- Pd₂SnSe₃ (space group P-3): WC average DOS within approximately ±0.4 eV of the Fermi level 0.498 states/eV per atom
- In₃Ga₄PAs₆ (space group Cm), Zn substitutional on Ga (site 3 of 4), 1 of 12 replaced: r2SCAN+D3(BJ) theoretical widest band gap in the vicinity of the Fermi level 0.245 eV, theoretical highest occupied to lowest unoccupied eigenvalue gap 0.000 eV
- GeO₂(001) surface (space group C2/m), 6.0-Å-thick slab: DFT (r2SCAN) conduction band minimum below the vacuum level 5.2 eV
- TiGa₆ (space group P6₃/mmc), Nb substitutional on Ti, 1 of 6 replaced: MACE-MPA-0 (machine-learned potential) energy of substitution 0.4 eV
- Cs4Na2Li2TeSe3 (space group Fmm2): DFT (PBEsol) V/N 32 Å³/atom
- TaPt₃S₄Se₄ (space group P3m1), neutral missing Pt atom (site 1 of 3), 36 atoms per supercell: r2SCAN+D3(BJ) average outward relaxation of the first-neighbor shell around the defect 0.106 Å, maximum host-atom displacement Δr_max 0.328 Å
- InSeS (space group P2₁/c), Ga substitutional on In, 1 of 8 replaced: DFT (r2SCAN) energy of substitution 0.2 eV
- SrAg₂SeTe (space group P3m1), neutral Te-on-Se antisite, 30-atom cell, μi = μi(pure element): DFT (r2SCAN) defect formation enthalpy ΔHf 0.4 eV
- HfZrMoIr(110) surface (space group F-43m), 4.6-Å-thick slab: MACE-MPA-0 (machine-learned potential) surface energy per unit area 2.0 J/m2
- CsCdAs(100) surface (space group P4/nmm), 6.9-Å-thick slab: DFT (PBEsol) conduction band minimum below the vacuum level 2.7 eV
- MgCd₂SSe₂ (space group Cmc2₁): MACE-MPA-0 (machine-learned potential) V/N 28 Å³/atom
- CoNi4Cu3 (space group P3m1), (11-20) surface, 4.9 Å film: hybrid DFT (HSE06) (remark: doubtful: it includes the strain energy of another functional's geometry) surface energy per unit area 1.7 J/m2
- monoclinic NiCo₂Se₄: DFT (r2SCAN) average DOS within approximately ±0.2 eV of the Fermi level 0.548 states/eV per atom
- ordered Ga₀.₆₂₅Al₀.₃₇₅Te₀.₃₇₅Se₀.₆₂₅ (space group P3m1), P substitutional on Se (site 5 of 5), 1 of 15 replaced: rVV10 energy of substitution 1.2 eV
- LaPt₂Ge(001) surface (space group Pnma), 8.8-Å-thick slab: DFT (r2SCAN) surface energy per unit area 1.2 J/m2
- ordered CdS₀.₂₅Se₀.₇₅ (space group C2/m), neutral H interstitial defect, 32-atom cell, μi = μi(pure element): PET-OMAD-S (machine-learned potential) defect formation enthalpy ΔHf 0.5 eV
- SrH2O2 (space group Pnma), Pb substituting for Sr, 1 in 8: hybrid DFT (HSE06) theoretical widest band gap in the vicinity of the Fermi level 5.186 eV, theoretical highest occupied to lowest unoccupied eigenvalue gap 5.186 eV
- tetragonal PbTiO₃ (space group P4mm), Sc substitutional on Pb, 1 of 8 replaced: DFT (r2SCAN) total magnetization of the cell 1 μB, largest on-site spin moment 0.157 μB
- hexagonal GeSb4Te7 (space group P-3m1), Pd substituting for Ge, 1 in 4: DFT (LDA) (remark: doubtful: it includes the strain energy of another functional's geometry) energy of substitution -0.1 eV
- Ti₅FeN₆ (space group C2/m), neutral Fe-on-Ti antisite (site 3 of 3), 36 atoms per supercell: DFT (r2SCAN) (remark: not the ground state) average DOS within approximately ±0.4 eV of the Fermi level 0.388 states/eV per atom, spin polarisation of the electronic states near the Fermi level -20.44 %, total magnetization of the cell 15.53 μB, largest on-site spin moment 3.434 μB
- post-perovskite MgGeO₃, Ni substitutional on Ge, 1 of 6 replaced: DD-r2SCANH theoretical widest band gap in the vicinity of the Fermi level 4.088 eV, theoretical highest occupied to lowest unoccupied eigenvalue gap 4.088 eV; vs observed: undoped MgGeO3 (Pbca): optical gap = 5.68 eV (polycrystal, 295 K, diffuse reflectance)
- C14 NbCo₂, Ta substitutional on Nb, 1 of 12 replaced: BEEF-vdW (remark: doubtful: it includes the strain energy of another functional's geometry) energy of substitution -0.2 eV
- YNi₄Sn₆ (space group I-42m): PET-OMat-S (machine-learned potential) V/N 20 Å³/atom
- YPt₅Al₂(100) surface (space group I4/mmm), 8.1-Å-thick slab: hybrid DFT (HSE06) (remark: doubtful: it includes the strain energy of another functional's geometry) surface energy per unit area 1.8 J/m2